Simulation summary

Zn4SSe3 (space group Pmm2), at 4 GPa by rev-vdW-DF2 -> theoretical band-gap energy 0.00 eV
platinum zirconium titanium sulfide PtZrTiS6, sheet by GFN1-xTB (tight binding) -> theoretical band-gap energy 0.67 eV
aluminum zirconium oxide Al2Zr2O7 (space group C2/m) by LDA -> theoretical band-gap energy 3.48 eV
GeSi2 (space group I-4m2), (001) biaxial strain, ε = +0.5% by LDA -> theoretical band-gap energy 0.36 eV
lanthanum bismuth sulfide LaBiS3 (space group P3m1) by PBEsol -> theoretical band-gap energy 1.55 eV
sodium tantalum sulfide NaTaS3 (space group R3m), at 2 GPa by optB88-vdW -> theoretical band-gap energy 0.42 eV
ordered GaP0.2Sb0.8 (space group Imm2) by r2SCAN+D3(BJ) (remark: doubtful: so small a gap may close between the k-points) -> theoretical band-gap energy 0.09 eV
PbFCl-type SrFCl, [100] axis strained uniaxially by +1.5% by LDA -> theoretical band-gap energy 5.61 eV
AgAsBr4 (space group C2/m) by HSE06 -> theoretical band-gap energy 2.08 eV
silver indium chloride AgInCl4 (space group C2/m), (100) biaxial strain, ε = -1.5% by r²SCAN -> theoretical band-gap energy 2.26 eV
lonsdaleite Ge, (10-10) biaxial strain, ε = +2.4% by PBEsol -> theoretical band-gap energy 0.00 eV
alpha-PbO2-type SnO2 (space group Pbcn), at 8 GPa by HSEsol -> theoretical band-gap energy 3.06 eV; vs lab value: SnO2 (Pbcn): band gap = 3.74 eV (film, optical transmission)